DFT results

LaCuSb2 (P4/nmm); GGA-PBEsol; elastic stiffness coefficient c44: 36.03 GPa; Poisson's ratio (Voigt–Reuss–Hill average): 0.296; polycrystalline longitudinal sound velocity: 3.957 km/s; aggregate shear-wave velocity V_S: 2.129 km/s; Debye temperature (elastic): 245.3 K [measured: Debye temperature 231 K (with a measured composition of LaCu₀.₉₇Sb₂, from the low-temperature heat capacity, on a single crystal)]